{"compound": "orthorhombic calcium titanate", "space_group": "Pnma", "method": "DD-r²SCANH", "computed VBM–CBM gap [eV]": 4.37, "experiment": "band gap = 3.5 eV (perovskite, approximate)"}
{"compound": "triclinic C5H3BrN2O2", "space_group": "P1", "system": "at 4 GPa", "method": "LDA", "computed VBM–CBM gap [eV]": 1.34}
{"compound": "tetragonal Ba2Au3In4Ga", "space_group": "P-4m2", "system": "(100)-plane biaxial strain: -1.5%, cell clamped out of plane", "method": "r²SCAN-L", "computed VBM–CBM gap [eV]": 0.00}
{"compound": "tetragonal Ti2NbMn3", "space_group": "P4/mmm", "method": "GGA-PBEsol", "computed VBM–CBM gap [eV]": 0.00}
{"compound": "cubic Ta3VC4", "space_group": "Pm-3m", "system": "uniaxially strained by +0.8% along [001]", "method": "TASK", "computed VBM–CBM gap [eV]": 0.00}
{"compound": "cubic HfAuCuIn", "space_group": "F-43m", "system": "fixed HfPdCuIn cell", "method": "r²SCAN", "computed VBM–CBM gap [eV]": 0.00}
{"compound": "monoclinic Pd5Al2", "space_group": "C2/c", "method": "GGA-PBEsol", "computed VBM–CBM gap [eV]": 0.00}
{"compound": "rhombohedral MgGa2GeO6", "space_group": "R3", "method": "rSCAN", "computed VBM–CBM gap [eV]": 3.80}
{"compound": "triclinic C28H24N2O4S4", "space_group": "P-1", "system": "at 1 GPa", "method": "HSE06+D3(BJ)", "computed VBM–CBM gap [eV]": 1.61}
{"compound": "monoclinic Fe3Au5", "space_group": "P2/m", "method": "LDA", "remark": "not the ground state", "computed VBM–CBM gap [eV]": 0.00}
{"compound": "ThSi2-type yttrium disilicide", "system": "-0.5% (110) biaxial strain", "method": "MN12-SX", "computed VBM–CBM gap [eV]": 0.00, "experiment": "unstrained YSi2 (phase not stated): band gap = 0 eV (metallic, no gap)"}
{"compound": "rutile tin dioxide", "method": "r²SCAN", "computed VBM–CBM gap [eV]": 1.73, "experiment": "band gap = 3.6 eV (0 K)"}
{"compound": "tetragonal Ru3Pt2NiAl2", "space_group": "P4/mmm", "system": "shear strain of +3.6% between the [001] and [110] directions", "method": "LDA", "computed VBM–CBM gap [eV]": 0.00}
{"compound": "rhombohedral BaSnO3 (barium stannate)", "space_group": "R-3", "method": "HSE", "computed VBM–CBM gap [eV]": 4.47, "experiment": "BaSnO3 (perovskite, Pm-3m): band gap = 3.1 eV"}
{"compound": "tetragonal ZnTa2O6 (zinc tantalate)", "space_group": "P42/mnm", "method": "HSE", "computed VBM–CBM gap [eV]": 4.43, "experiment": "ZnTa2O6 (Pbcn): band gap = 4.36 eV"}
{"compound": "hexagonal Hf6SnBi2", "space_group": "P-6", "method": "HSE", "computed VBM–CBM gap [eV]": 0.00}
{"compound": "orthorhombic Cr6Ni3Pt", "space_group": "Amm2", "system": "at 8 GPa", "method": "GGA-PBEsol", "computed VBM–CBM gap [eV]": 0.00}
{"compound": "triclinic C12H4I4O2S4", "space_group": "P-1", "system": "at 1.5 GPa", "method": "optPBE-vdW", "computed VBM–CBM gap [eV]": 0.00}
{"compound": "orthorhombic Ba2ZnO3", "space_group": "Immm", "method": "GW (G0W0 from HSE06)", "computed VBM–CBM gap [eV]": 2.33}
{"compound": "monoclinic Cu2HfS2Se", "space_group": "C2/m", "method": "HSE", "computed VBM–CBM gap [eV]": 1.43}
{"compound": "monoclinic Ba2Ag2Te2Se", "space_group": "C2/m", "method": "GGA-PBEsol", "computed VBM–CBM gap [eV]": 1.07}
{"compound": "cubic ZnO2 (zinc peroxide)", "space_group": "Pa-3", "system": "uniaxially strained by +2% along [110]", "method": "DD-PBE0", "computed VBM–CBM gap [eV]": 4.92, "experiment": "ZnO2 (Pa-3): band gap = 4.6 eV (nanostructure, optical absorption)"}
{"compound": "monoclinic C8H10", "space_group": "P21/c", "method": "DSH", "computed VBM–CBM gap [eV]": 7.11}
{"compound": "tetragonal CrAu5As", "space_group": "P4/mmm", "method": "WC", "remark": "not the ground state", "computed VBM–CBM gap [eV]": 0.00}
{"compound": "trigonal NiAgCuAl5", "space_group": "P3m1", "method": "HSE", "computed VBM–CBM gap [eV]": 0.00}
{"compound": "orthorhombic CBr3F (tribromofluoromethane)", "space_group": "Pnma", "system": "at 6 GPa", "method": "LDA", "computed VBM–CBM gap [eV]": 3.21}
{"compound": "C6Cl2N2S4", "space_group": "P21/c", "method": "optB88-vdW", "computed VBM–CBM gap [eV]": 0.93}
{"compound": "ZnGa2S4", "space_group": "P-3m1", "system": "at 2 GPa", "method": "r²SCAN+D3(BJ)", "computed VBM–CBM gap [eV]": 1.11}
{"compound": "orthorhombic Ti6Co5Ir", "space_group": "Immm", "method": "PBEsol+DMFT", "computed VBM–CBM gap [eV]": 0.00}
{"compound": "tetragonal LaAg2InO2Se2", "space_group": "P4mm", "system": "fixed LaAg2BiO2Se2 cell", "method": "HSE", "computed VBM–CBM gap [eV]": 0.00}
{"compound": "tetragonal AgCuZnGeTe4", "space_group": "I-4", "system": "-1% (001) biaxial strain", "method": "HSE", "remark": "doubtful", "computed VBM–CBM gap [eV]": 0.37}
{"compound": "Si2CP4", "space_group": "Aea2", "system": "+1.8% shear strain between [010] and [100]", "method": "SCAN+rVV10", "remark": "doubtful: the gap is so narrow that the bands may be crossed or inverted", "computed VBM–CBM gap [eV]": 0.14}